First-principles data

Hf2ScKO6 [Amm2] by MACE-MPA-0 (machine-learned potential) -> atomic volume 14 Å³ per atom
HfOTe [P3m1] by r2SCAN+rVV10 -> atomic volume 20 Å³ per atom
Ta2Ag [P-3m1] by BLYP -> atomic volume 19 Å³ per atom
BP [P-6m2] by r2SCAN+rVV10 -> atomic volume 16 Å³ per atom [experiment: BP (F-43m): volume 11.77 Å³/atom (diffraction)]
ZnPd [R-3m] by DFT-LDA -> atomic volume 14 Å³ per atom [experiment: ZnPd (P4/mmm): volume 14.06 Å³/atom (diffraction)]
InGaAsBi [Pmm2] by PET-OMAD-S (machine-learned potential) -> atomic volume 30 Å³ per atom
GeHfO4 [F-43m] by MACE-MPA-0 (machine-learned potential) -> atomic volume 26 Å³ per atom [experiment: GeHfO4 (I41/a): volume 10.34 Å³/atom (diffraction)]
ordered Ge0.9Si0.1 [R3m] by PET-OMAD-S (machine-learned potential) -> atomic volume 22 Å³ per atom
WRuIr2O8 [Cmmm], -0.5% biaxial strain in the (010) plane by GGA-PBE -> atomic volume 11 Å³ per atom
NiZr2 [I4/mcm], at 2 GPa by EAM (force field) -> atomic volume 18 Å³ per atom [experiment: NiZr2 (I4/mcm) at ambient pressure: volume 18.47 Å³/atom (diffraction)]
NbZrCaBaO6 [F-43m] by SevenNet-l3i5 (machine-learned potential) -> atomic volume 14 Å³ per atom
TaHf [Pm-3m] by MACE-MPA-0 (machine-learned potential) -> atomic volume 20 Å³ per atom